When CuNi₂Cl₇ [P2/c] is calculated with r2SCAN, the formation energy from the elements is -0.83 eV atom⁻¹.

We ran PBE on TlI [F4̄3m] and found that its formation energy from the elements is -0.60 eV atom⁻¹. As measured, TlI (α) has a formation enthalpy of -29.56 kcal/mol (298 K).

When BaInS₂Cl [C222₁] is calculated with r2SCAN+rVV10, the magnetic moment per atom is 0.00 Bohr magnetons per atom.

When Ba3Zn2Sb2Te2 [R-3m] is calculated with r2SCAN+rVV10, the formation energy from the elements is -1.25 eV atom⁻¹.

We ran DD-r2SCANH with spin-orbit coupling on ZnMoN₂ [P6₃/mmc] and found that its computed E_gap is 0.85 eV.

When LaNi₃Sn₂ [P6/mmm] is calculated with r2SCAN, the formation energy from the elements is -0.29 eV atom⁻¹.

We ran PBE on Li₂MoF₆ [P4₂/mnm] and found that its crystallographic density Dx is 3.53 g/cm^3, its signed distance to the hull of all other phases (positive above) is -12 meV atom⁻¹, its cohesive energy per atom is 4.52 eV atom⁻¹ and its electronic density of states at the Fermi level N(EF) is 0.53 per eV per atom.

We ran r2SCAN+U fit to orders, Monte Carlo on Cr₂VWO₈ [C2/m] and found that its TC (energy-mapping method) is 90 K.

When LiBC [P6₃/mmc] is calculated with PBE, the atomic volume is 7.7 Å3/atom.

When LaCoC2 [Cc] is calculated with r2SCAN, the magnetic moment per atom is 0.00 Bohr magnetons per atom.

When Au3Mo2F20 [P4/m] is calculated with r2SCAN+U, the formation energy from the elements is -1.85 eV atom⁻¹.

When CoP₃ skutterudite is calculated with r2SCAN+rVV10, the formation energy from the elements is -0.53 eV atom⁻¹. Experimentally, CoP3 (Im-3) has a formation enthalpy of -48.9 kcal/mol (298 K).

When SnRuS [P21/c] is calculated with PBE, the atomic volume is 19.3 Å3/atom.

When Y₃AsTe₂Cl₂ [Cmmm] is calculated with HSE06, the computed E_gap is 0.87 eV.

We ran r2SCAN on Rb₄LiAlO₄ [I222] and found that its atomic volume is 18.1 Å3/atom.

We ran PBE on Hf₂Ni₂Sn [P4₂/mnm] and found that its formation energy from the elements is -0.56 eV atom⁻¹.

We ran r2SCAN on RbTiO₂F [Pmm2] and found that its formation energy from the elements is -3.07 eV atom⁻¹.

We ran r2SCAN+rVV10 on PtBrCl [P1̄] and found that its crystallographic density Dx is 6.84 g/cm^3, its signed distance to the hull of all other phases (positive above) is 61 meV atom⁻¹ and its cohesive energy per atom is 3.36 eV atom⁻¹.

We ran PBE on Pr4O4Se3 [Amm2] and found that its formation energy from the elements is -2.69 eV atom⁻¹.

When (SBr₂Cl)(SO₃Cl) [P1̄] is calculated with r2SCAN+D4, the crystallographic density Dx is 2.79 g/cm^3 and the signed distance to the hull of all other phases (positive above) is 47 meV atom⁻¹.

When Cs₂PoI₆ [Fm3̄m] is calculated with r2SCAN+rVV10, the atomic volume is 45.5 Å3/atom. In experiments on it, the volume is 45.52 Å³/atom (diffraction).

When Cs2SrCaBr6 [C2/m] is calculated with r2SCAN+rVV10, the magnetic moment per atom is 0.00 Bohr magnetons per atom.

We ran r2SCAN+rVV10 on ThGe₂O₆ [C2/m] and found that its formation energy from the elements is -2.62 eV atom⁻¹.

When Ba₃Fe₂IrO₉ [R3m] is calculated with r2SCAN, the atomic volume is 13.6 Å3/atom.

When BaMnGe₃O₉ [P6̄c2] is calculated with r2SCAN+rVV10, the atomic volume is 14.0 Å3/atom.

We ran HSE06 on AgCuO2 [C2/m] and found that its computed smallest direct gap is 1.19 eV.

We ran r2SCAN on TlCr₃V₂Se₈ [C2/m] and found that its computed E_gap is 0.00 eV.

We ran r2SCAN on CoTeSe [P21/c] and found that its crystallographic density Dx is 7.40 g/cm^3, its signed distance to the hull of all other phases (positive above) is 8 meV atom⁻¹, its cohesive energy per atom is 3.42 eV atom⁻¹ and its electronic density of states at the Fermi level N(EF) is 0.28 per eV per atom.

We ran r2SCAN on double perovskite Cs₂TlAgBr₆ and found that its crystallographic density Dx is 5.06 g/cm^3, its signed distance to the hull of all other phases (positive above) is -17 meV atom⁻¹, its cohesive energy per atom is 2.65 eV atom⁻¹ and its electronic density of states at the Fermi level N(EF) is 0.15 per eV per atom.

When In₂Mo₃O₁₂ [R3] is calculated with PBE, the formation energy from the elements is -1.86 eV atom⁻¹.

We ran r2SCAN on AuPS₄ [P1̄] and found that its r2SCAN high-frequency relative permittivity is 5.59.

When Ac₄Cu₃IrO₁₂ [P2/m] is calculated with r2SCAN (remark: the magnetic order is undecided), the magnetic moment per atom is 0.11 Bohr magnetons per atom.